Calculated properties

* rutile vanadium dioxide, +3% uniaxial strain along [110]: r²SCAN mean lateral strain ε<sub>lat</sub> -0.350 %
* Sn<sub>3</sub>GeSe<sub>4</sub> (space group R3m, no. 160), +0.5% uniaxial strain along [0001]: SCAN calculated electronic band gap 0.25 eV
* V<sub>2</sub>ZnO<sub>4</sub> (space group I4<sub>1</sub>/amd, no. 141): r²SCAN density of electronic states g(E) within roughly 0.4 eV on either side of the Fermi level 0.454 states/eV per atom, highest spin magnetic moment among all atomic sites 1.730 μB; vs measured: ordered moment 0.65 μB (for V, 1.8 K, neutron powder diffraction)
* Tl<sub>2</sub>AsBi (space group I-42d, no. 122): GGA-PBEsol density of electronic states g(E) within roughly 0.2 eV on either side of the Fermi level 0.161 states/eV per atom
* Ag5Pd3Al (space group Imm2), +2.4% biaxial strain in the (010) plane, other dimensions held: GGA-PBEsol density of electronic states g(E) within roughly 0.2 eV on either side of the Fermi level 0.313 states/eV per atom, E<sub>strain</sub> 16.02 meV atom⁻¹, mean in-plane stress (negative in compression) 6.732 GPa
* TiSeO<sub>5</sub> (space group C2/c, no. 15): GGA-PBEsol calculated lowest direct bandgap 2.151 eV
* double perovskite strontium copper tungstate, +1.5% biaxial strain in the (100) plane: GGA-PBEsol density of electronic states g(E) within roughly 0.2 eV on either side of the Fermi level 0.303 states/eV per atom, E<sub>strain</sub> 3.460 meV atom⁻¹, mean in-plane stress (negative in compression) 3.251 GPa
* AgSbF<sub>4</sub> (space group P4/mmm, no. 123): vdW-DF-C09 directionally averaged hole effective mass (harmonic mean) 1.711 m_e
* Ge<sub>6</sub>SSe<sub>2</sub>Te<sub>3</sub> (space group C2/m, no. 12): GGA-PBEsol ΔH<sub>f</sub> -0.15 eV atom⁻¹
* Cu<sub>2</sub>SiS<sub>2</sub>Te (space group Imm2, no. 44): PET-OMAD-S (machine-learned potential) V/N 19.6 Å^3/atom
* MgSiO3 post-perovskite (space group Cmcm), -3% biaxial strain in the (001) plane, other dimensions held: PET-OMAD-S (machine-learned potential) E<sub>strain</sub> 26.81 meV atom⁻¹, mean in-plane stress (negative in compression) -18.89 GPa
* SrTlO6Br (space group P312), on the lattice of SrTlO6I: r²SCAN B<sub>0</sub> 67 GPa
* Hg<sub>4</sub>MgS<sub>2</sub>Se<sub>3</sub> (space group R3m, no. 160): r²SCAN a 4.267 Å, length of lattice vector c 52.32 Å, theoretical density 6.810 g/cm³, nearest-neighbor distance averaged over all atoms 2.591 Å, shortest S–neighbor distance in the first coordination shell 2.535 Å, distance from S to its farthest first-shell neighbor 2.589 Å
* Sn<sub>2</sub>Cu<sub>3</sub>Ag<sub>3</sub> (space group R3m, no. 160), at 3 GPa: r²SCAN a 4.495 Å, length of lattice vector c 22.08 Å, theoretical density 9.693 g/cm³, nearest-neighbor distance averaged over all atoms 2.701 Å, shortest Ag–neighbor distance in the first coordination shell 2.651 Å, distance from Ag to its farthest first-shell neighbor 3.304 Å
* Sn<sub>2</sub>Ir (space group Fm-3m, no. 225), +1.5% biaxial strain in the (110) plane: LDA V/N 21.2 Å^3/atom; vs measured: unstrained Sn2Ir (Fm-3m): volume 21.22 Å³/atom (diffraction)
* ZnZrMg (space group P4/nmm, no. 129): PET-MAD-S 1.6 (machine-learned potential) (remark: doubtful: it relaxed to a cell whose proportions differ from the given one's by over 8%) B<sub>0</sub> 64 GPa
* Zn<sub>5</sub>CoZr (space group P4/mmm, no. 123), -2.4% biaxial strain in the (001) plane: GGA-PBEsol density of electronic states g(E) within roughly 0.2 eV on either side of the Fermi level 0.706 states/eV per atom, E<sub>strain</sub> 4.382 meV atom⁻¹, mean in-plane stress (negative in compression) -1.911 GPa
* Ba2MnNbO6 (space group Fm-3m), spins ferromagnetic: GGA-PBEsol magnetic moment 0.39 μB per atom
* Au<sub>3</sub>Nb (space group Pmmn, no. 59): HSE elastic-constant Debye temperature T<sub>D</sub> 260.5 K
* Ga<sub>3</sub>B<sub>3</sub>As<sub>4</sub>Bi<sub>2</sub> (space group P3m1, no. 156): GGA-PBEsol density of electronic states g(E) within roughly 0.4 eV on either side of the Fermi level 0.224 states/eV per atom
* PtSnVS<sub>6</sub> (space group Cm, no. 8): vdW-DF-cx magnetic moment 0.11 μB per atom
* D019 GaFe<sub>3</sub>, +1.5% biaxial strain in the (0001) plane: GGA-PBEsol density of electronic states g(E) within roughly 0.2 eV on either side of the Fermi level 0.710 states/eV per atom, spin polarisation near the Fermi level -3.54 %, highest spin magnetic moment among all atomic sites 2.172 μB, magnetocrystalline anisotropy K per atom (K > 0 for an easy axis) -0.166 meV atom⁻¹, E<sub>MCA</sub>/V (easy axis positive) -2.249 MJ/m³, orbital contribution to the magnetic moment of the most magnetic element 0.051 μB; vs measured: unstrained GaFe3 (Fm-3m): ordered moment 2.18 μB (for Fe, 298 K, site D)
* MgZnSiAl<sub>2</sub> (space group I4mm, no. 107): rMS-RPBEl density of electronic states g(E) within roughly 0.2 eV on either side of the Fermi level 0.307 states/eV per atom
* Nb3Ru4Cu (space group I4/mmm): MS1 (remark: doubtful: it includes the strain energy of another functional's geometry) ΔH<sub>f</sub> -0.28 eV atom⁻¹
* Si<sub>3</sub>GeC<sub>6</sub> (space group Cm, no. 8), -2.4% uniaxial strain along [100]: r²SCAN a 9.908 Å, cell parameter along the b axis 3.016 Å, length of lattice vector c 7.381 Å, theoretical density 3.922 g/cm³, nearest-neighbor distance averaged over all atoms 1.713 Å, shortest Si–neighbor distance in the first coordination shell 1.873 Å
* AlFe<sub>2</sub>Ta (space group P4/mmm, no. 123), on the lattice of VFe2Al: TPSS density of electronic states g(E) within roughly 0.2 eV on either side of the Fermi level 0.319 states/eV per atom, average Fermi velocity 2.824 10⁵ m/s
* rock salt mercury(II) oxide: r²SCAN density of electronic states g(E) within roughly 0.2 eV on either side of the Fermi level 0.375 states/eV per atom, average Fermi velocity 3.023 10⁵ m/s
* Mo<sub>2</sub>W<sub>2</sub>Se<sub>3</sub>Te<sub>5</sub> (space group Cm, no. 8): r²SCAN+rVV10 directionally averaged hole effective mass (harmonic mean) 1.191 m_e
* CClN (space group I4mm, no. 107), at 6 GPa: r²SCAN+D3(BJ) V/N 16.8 Å^3/atom; vs measured: CClN (Pmmn) at ambient pressure: volume 21.63 Å³/atom (diffraction)
* ULi<sub>2</sub>S<sub>3</sub> (space group C2/m, no. 12): r²SCAN highest spin magnetic moment among all atomic sites 2.047 μB
* BiNiBa<sub>4</sub>O<sub>8</sub> (space group Cmmm, no. 65): SevenNet-0 (machine-learned potential) isotropic shear modulus μ (Hill approximation) 30.66 GPa, VRH-averaged elastic modulus E 80.04 GPa, Poisson's ratio (Voigt–Reuss–Hill average) 0.305, longitudinal sound speed in the polycrystalline material 4.092 km/s, isotropic aggregate V<sub>S</sub> 2.167 km/s, elastic-constant Debye temperature T<sub>D</sub> 279.5 K
* wurtz-stannite copper zinc silicon sulfide, +3% uniaxial strain along [010]: r²SCAN0 calculated electronic band gap 3.72 eV; vs measured: unstrained Cu2ZnSiS4 (orthorhombic, wurtzite-derived, Pmn21): band gap 2.94 eV